Zn2Ge3Pb3O8 (P4mm); DFT-LDA; theoretical bandgap 0.18 eV
B2 MoW; GGA-PBE; theoretical bandgap 0.00 eV
RuV₂WO₁₀ (Pmn2₁, no. 31), under biaxial strain of +3% in the (001) plane; GGA-PBE; theoretical bandgap 0.00 eV
Bi₂STe₂ (R3m, no. 160); r²SCAN; theoretical bandgap 0.81 eV; vs experiment: Bi2STe2 (R-3m): band gap 0.22 eV (polycrystal, from the Seebeck coefficient against temperature)